Simulation summary

formula & symmetry & case & functional & remark & result & experimental value \\
\hline
Zn3Si2GeC3S3 & P31m & - & PBEsol & - & incompressibility 130 GPa & - \\
Zr6C5O & C2/m & - & HISS & - & atomic volume 12.7 A^3/atom & - \\
GeO$_{8}$SiZr$_{2}$ & I$\bar{4}$m2 & - & HSE06 & doubtful: two programs disagree under PBEsol & average distance d$_{avg}$ from Ge to the 4 nearest atoms 1.729 Å & - \\
C$_{2}$GeNb$_{4}$Sb & P$\bar{6}$m2 & - & r2SCAN & - & a 3.321 Å; length of lattice vector c 12.69 Å & - \\
trinickel phosphide & - & (001)-oriented film, thickness of about 10 Å, with substitution of the outermost Ni by Pt & r2SCAN & - & electron work function 4.59 eV & - \\
Bi$_{3}$Y$_{4}$ & I$\bar{4}$3d & substitutional antimony on the bismuth site, 1 out of 12 & HSE06 & - & substitutional energy -0.61 eV & - \\
AlBaLaS$_{4}$ & P2$_{1}$/m & substitutional tin on the aluminum site, 1 out of 4 & HSE06 & - & calculated widest band gap in the vicinity of the Fermi level 1.644 eV; calculated electronic gap between occupied and empty levels 0.682 eV; net spin magnetisation per cell 1 μB; highest spin moment of any atom 0.178 μB & - \\
(10$\bar{1}$0)-oriented BaIn$_{4}$IrRh$_{2}$ surface & R$\bar{3}$m & 6.5 Å slab & PBEsol & - & electron work function 3.72 eV & - \\
AlBaGeZn$_{2}$ & I4mm & - & r2SCAN & - & DOS within ~0.2 eV of E$_{F}$ 0.311 states/eV per atom & - \\
(010)-oriented C$_{4}$Hf$_{5}$N surface & Immm & 6.9 Å slab & r2SCAN & doubtful & electron work function 3.31 eV & - \\
Mo$_{4}$S$_{5}$Se$_{5}$W & Cm & - & rev-vdW-DF2 & - & formation energy -0.84 eV/atom & - \\
AgBr$_{4}$Cs$_{2}$Li & P4mm & - & MACE-MPA-0 (machine-learned potential) & - & elastic stiffness constant C$_{11}$ 16.54 GPa; elastic stiffness constant C$_{12}$ 20.02 GPa; elastic stiffness constant C$_{13}$ 5.15 GPa; elastic stiffness constant C$_{33}$ 19.57 GPa; elastic stiffness constant C$_{44}$ 3.59 GPa & - \\
Al$_{2}$MoNi$_{9}$ & P4/mmm & - & HSE06 & - & DOS within ~0.4 eV of E$_{F}$ 0.315 states/eV per atom & - \\
Cd4HgS4Se & Imm2 & (010) surface, 8.3 Å film & Stillinger-Weber (force field) & - & specific surface energy 0.83 J m-2 & - \\
InGa3N3As & Cm & (010) surface, 8.7 Å film & r2SCAN & - & specific surface energy 0.48 J m-2 & - \\
BaLaAl2Ge2 & P-3m1 & - & PET-OMAD-S (machine-learned potential) & - & isotropic shear modulus μ (Hill approximation) 30.87 GPa; Hill-averaged Young's modulus 77.69 GPa; elastic stiffness constant C$_{11}$ 100.4 GPa; elastic stiffness constant C$_{12}$ 43.67 GPa; elastic stiffness constant C$_{13}$ 33.13 GPa; elastic stiffness constant C$_{33}$ 71.62 GPa & - \\
IrMoO$_{6}$Ru & P3m1 & - & optB88-vdW & - & DOS within ~0.2 eV of E$_{F}$ 0.290 states/eV per atom; spin polarization P close to the Fermi level -6.59 %; highest spin moment of any atom 1.601 μB & - \\
CGe$_{3}$Si & Cm & substitutional boron on the carbon site (next to 3 Ge and 1 Si), 1 out of 6 & GFN1-xTB (tight binding) & - & DOS within ~0.4 eV of E$_{F}$ 0.105 states/eV per atom & - \\
CaMnGe2O7 & C2 & V substituting for Ge, 1 in 6 & HSE06 & - & calculated widest band gap in the vicinity of the Fermi level 2.548 eV; calculated electronic gap between occupied and empty levels 2.548 eV; net spin magnetisation per cell 10 μB; highest spin moment of any atom 3.451 μB & - \\
BNi$_{6}$Sc$_{2}$ & Fm$\bar{3}$m & - & PET-OMat-S (machine-learned potential) & doubtful: the cell is unstable against strain in DFT & isotropic shear modulus μ (Hill approximation) 41.40 GPa; Hill-averaged Young's modulus 114.4 GPa; elastic stiffness constant C$_{11}$ 235.0 GPa; elastic stiffness constant C$_{12}$ 124.8 GPa; elastic stiffness constant C$_{44}$ 34.15 GPa; Poisson's ratio (Hill) 0.382 & - \\
AgBi$_{2}$Cu$_{3}$O$_{6}$ & P2$_{1}$/c & - & r2SCAN & - & formation energy -0.79 eV/atom & - \\
Mg4IrCu & P4/mmm & neutral Mg-on-Cu antisite, 24-atom cell & optPBE-vdW & - & DOS within ~0.4 eV of E$_{F}$ 0.298 states/eV per atom & - \\
OSc$_{3}$Sn & Pm$\bar{3}$m & substitutional carbon on the oxygen site, 1 out of 8 & OFR2 & - & DOS within ~0.4 eV of E$_{F}$ 0.909 states/eV per atom & - \\
NaMnCl3 & R-3 & (10-11) surface, 21.6 Å film & HSE06 & - & magnetic moment 1.00 μ_B/atom & - \\
(11$\bar{2}$0)-oriented BaCu$_{2}$Si$_{2}$Sr surface & P$\bar{3}$m1 & 8.2 Å slab & LDA & doubtful: it includes the strain energy of another functional's geometry & specific surface energy 1.14 J m-2 & - \\
Pt$_{5}$WZn$_{4}$ & P4/mmm & - & PBEsol & - & formation energy -0.50 eV/atom & - \\
CsGaBiH & P3m1 & (11-20) surface, 11.3 Å film & r2SCAN & - & specific surface energy 0.31 J m-2 & - \\
Ag$_{3}$Ca$_{2}$Mg & P$\bar{3}$m1 & - & PBEsol & - & DOS within ~0.4 eV of E$_{F}$ 0.526 states/eV per atom & - \\
In$_{2}$Li$_{2}$STe$_{3}$ & C2 & - & HSE06 & - & calculated widest band gap in the vicinity of the Fermi level 2.261 eV; calculated electronic gap between occupied and empty levels 2.261 eV & - \\
inverse Heusler CoGeMn$_{2}$ & - & substitutional platinum on the cobalt site, 1 out of 8 & PBEsol & doubtful & substitutional energy 0.30 eV & - \\
AgIn$_{9}$Ni$_{5}$ & P31m & - & SCAN+rVV10 & - & DOS within ~0.4 eV of E$_{F}$ 0.289 states/eV per atom & - \\
Au$_{4}$V & Fmmm & - & r2SCAN & - & DOS within ~0.4 eV of E$_{F}$ 0.463 states/eV per atom; highest spin moment of any atom 2.076 μB & Au4V (I4/m): ordered moment 1 μB (for V, pulsed-field magnetization) \\